Calculated properties

Crystal, Symmetry, System, observed, Theory, Result
Ga₂CdSe₄, "P4̄2m, #111", -, Ga2CdSe4 (I-4): volume = 25.28 Å³/atom (diffraction), HSE06, mean atomic volume 26.3 A^3/atom
W₂GeSi₃, "P4mm, #99", -, -, BEEF-vdW, "near-Fermi-level density of states (DOS, window half-width ≈ 0.2 eV) 0.126 states/eV per atom"
fcc Pt, -, +0.5% biaxial strain in the (110) plane, "unstrained Pt (Fm-3m): band gap = 0 eV (a metal, no gap)", HSE06, calculated bandgap energy 0.00 eV
AuAgBr₄, "C2/c, #15", -, -, r2SCAN+D3(BJ)-ATM+SOC, mean atomic volume 28.2 A^3/atom
Cd₃Mg₂Se₃Te₂, "R3m, #160", -3.6% uniaxial strain along [0001], -, HSE06, calculated bandgap energy 1.35 eV
AlAu₂, "Cmmm, #65", -, -, r2SCAN+D3(BJ)-ATM, mean atomic volume 16.4 A^3/atom
CaS, "P6₃/mmc, #194", -, "CaS (cubic, Fm-3m): density = 2.59 g/cm³ (298 K)", r2SCAN, a 3.964 Å; unit cell dimension c 6.907 Å; crystallographic density Dx 2.549 g/cm³; average nearest-neighbour interatomic distance 2.867 Å; shortest S–neighbor distance in the first coordination shell 2.867 Å; distance from sulfur to the furthest atom in its first coordination sphere 2.867 Å
MoC, "Cmcm, #63", at 12 GPa, -, vdW-DF2, "near-Fermi-level density of states (DOS, window half-width ≈ 0.2 eV) 0.540 states/eV per atom; mean carrier speed at the Fermi energy 5.315 10⁵ m/s"